Simulation summary

Compound  Symmetry  Case  Functional  Volume per atom [A^3/atom]  measured
ZnLi3  P4/mmm  -  LDA  16  -
ZrSSe  P3m1  under 1.5 GPa  r²SCAN+D3(BJ)  23  -
cubic Hf3N4  I-43d  -3% axial strain in the [110] direction  PET-MAD-S 1.6 (machine-learned potential)  11  unstrained Hf3N4 (I-43d): volume = 10.75 Å³/atom (diffraction)
ZnYSr  I4/mmm  -  HSE06  33  -
TaAs2  P-1  -  PET-OMAD-S (machine-learned potential)  18  -
Na2AgAuF4  Pm  -  PBEsol  14  -
Zn2KRbP2  P-3m1  -  optB86b-vdW  25  -
NiPtRhW  I-4m2  -  optB86b-vdW  14  -
MoAu3  R-3m  -  PBEsol  16  -
Hg4MgS4Se  R3m  (0001)-plane biaxial strain: -1.6%  r²SCAN  26  -
Cu2AuSbS4  I-42m  -1% axial strain in the [001] direction  HSEsol  20  -
InSc2LaN  P4/mmm  -  TM  21  -